HfSiTe (P4/nmm): calculated and measured properties

Lattice constant c
- measured: 9.73 Å (diffraction)
- calculated, PBE: 10.33 Å
- calculated, PBE+D3(BJ): 9.36 Å
- calculated, r2SCAN+D3(BJ): 9.929 Å
- calculated, PBEsol: 9.473 Å

Lattice constant a
- measured: 3.67 Å (diffraction)
- calculated, PBE: 3.659 Å
- calculated, PBE+D3(BJ): 3.648 Å
- calculated, r2SCAN+D3(BJ): 3.636 Å
- calculated, PBEsol: 3.642 Å

Density
- measured: 8.47 g/cm³ (calculated from lattice parameters)
- calculated, r2SCAN: 8.04 g/cm³
- calculated, rev-vdW-DF2: 8.43 g/cm³
- calculated, optB86b-vdW: 8.47 g/cm³
- calculated, vdW-DF-cx: 8.72 g/cm³
- calculated, r2SCAN+D4: 8.24 g/cm³
- calculated, PBE: 7.95 g/cm³
- calculated, r2SCAN+rVV10: 8.35 g/cm³
- calculated, HSE06+D3: 9.16 g/cm³
- calculated, PBE+D3(BJ): 8.912 g/cm³
- calculated, PBEsol: 8.818 g/cm³

Volume
- measured: 21.84 Å³/atom (diffraction)
- calculated, LDA: 20.3 Å³/atom
- calculated, r2SCAN: 23 Å³/atom
- calculated, r2SCAN+D4: 22.45 Å³/atom
- calculated, HSE06+D3: 20.2 Å³/atom
- calculated, optB88-vdW: 22.84 Å³/atom
- calculated, PET-OMAD-S (machine-learned potential): 21.28 Å³/atom
- calculated, rev-vdW-DF2: 21.94 Å³/atom
- calculated, rVV10: 23.06 Å³/atom
- calculated, PBEsol: 20.98 Å³/atom
- calculated, MACE-MPA-0 (machine-learned potential): 21.92 Å³/atom
- calculated, PBE+D3(BJ): 20.76 Å³/atom
- calculated, r2SCAN+rVV10: 22.15 Å³/atom
- calculated, optB86b-vdW: 21.84 Å³/atom
- calculated, PBE: 23.06 Å³/atom